Computed values

Q: What does DFT (LDA) give for hexagonal LaBr3 (P63/m)?
A: The volume is 29 Å³/atom.
In the lab, it shows a volume of 30.98 Å³/atom (diffraction).

Q: What does PET-OMat (a learned potential that was trained on PBE), at its own relaxed structure and not DFT's give for Heusler Pd₂ZrAl (No. 225)?
A: The volume is 17 Å³/atom.

Q: What does DFT-HSE06 give for Rb₂CuCl₄ (No. 64)?
A: The volume is 30 Å³/atom.
Experiment gives it a volume of 28.70 Å³/atom (diffraction).

Q: What does vdW-DF2 give for Zn₂P₂S₆ (No. 12)?
A: The volume is 22 Å³/atom.

Task: estimate the MS2 result for C15 YRh₂.
Answer: volume 17 Å³/atom
Measurements on YRh2 (Fd-3m) find a volume of 17.49 Å³/atom (diffraction).

Q: What does DFT-r2SCAN give for B₆P (No. 166)?
A: The volume is 9 Å³/atom.

Task: estimate the rVV10 result for EuPO4 (P21/c).
Answer: volume 12 Å³/atom
As measured, it has a volume of 11.73 Å³/atom (diffraction).

Task: estimate the BLYP result for OsO₄ (No. 15) (remark: it relaxed far from the starting structure).
Answer: volume 72 Å³/atom
In experiments on OsO4 (C2), the volume is 16.43 Å³/atom (diffraction).

Task: estimate the B3LYP result for half-Heusler TiCoSb.
Answer: volume 17 Å³/atom

Q: What does BEEF-vdW give for Zr5Ge3 (P63/mcm)?
A: The volume is 20 Å³/atom.

Q: What does BLYP give for B2 LaAg?
A: The volume is 30 Å³/atom.
Measurements on it find a volume of 26.58 Å³/atom (diffraction).

Q: What does RPBE give for wulfenite (PbMoO4) (I41/a)?
A: The volume is 16 Å³/atom.
When PbMoO4 (I41/a) is measured, the volume is 14.88 Å³/atom (diffraction).

Task: estimate the PET-OMat (a learned potential that was trained on PBE), at its own relaxed structure and not DFT's result for HoAu₃ (No. 59).
Answer: volume 20 Å³/atom
In the lab, HoAu3 (Pmmn) shows a volume of 19.13 Å³/atom (diffraction).

Task: estimate the revPBE+D3 result for hexagonal YAlO₃.
Answer: volume 12 Å³/atom
In experiments on it, the volume is 12.34 Å³/atom (diffraction).

Task: estimate the optB88-vdW result for Nd4InSbS9 (P43212).
Answer: volume 24 Å³/atom
When it is measured, the volume is 23.53 Å³/atom (293 K, diffraction).

Q: What does SCAN give for HfAu₃ (No. 59)?
A: The volume is 17 Å³/atom.

Q: What does PBE+D3 give for Tb₃Fe₅O₁₂ (No. 230)?
A: The volume is 12 Å³/atom.
As measured, it has a volume of 12.02 Å³/atom (diffraction).

Task: estimate the r²SCAN0 result for CsErZnTe₃ (No. 63).
Answer: volume 36 Å³/atom
When CsErZnTe3 (Cmcm) is measured, the volume is 35.01 Å³/atom (153 K, diffraction).

Q: What does vdW-DF-cx give for NiO (No. 225)?
A: The volume is 9 Å³/atom.
Experimentally, NiO (Fm-3m) has a volume of 9.08 Å³/atom (diffraction).

Task: estimate the vdW-DF3-opt2 result for BaSnS₂ (No. 14).
Answer: volume 29 Å³/atom
Experimentally, BaSnS2 (P21/c) has a volume of 28.57 Å³/atom (diffraction).

Task: estimate the B3LYP result for perovskite SrGeO₃.
Answer: volume 11 Å³/atom
As measured, SrGeO3 (C2/c) has a volume of 15.91 Å³/atom (293 K, diffraction).

Q: What does SCAN give for BaMn2P2 (I4/mmm)?
A: The volume is 21 Å³/atom.
Experimentally, it has a volume of 21.29 Å³/atom (diffraction).

Q: What does optB88-vdW give for Na₂Ta₄O₁₁ (No. 167)?
A: The volume is 12 Å³/atom.
When it is measured, the volume is 11.99 Å³/atom (diffraction).

Task: estimate the r²SCAN0 result for zincblende BeSe.
Answer: volume 17 Å³/atom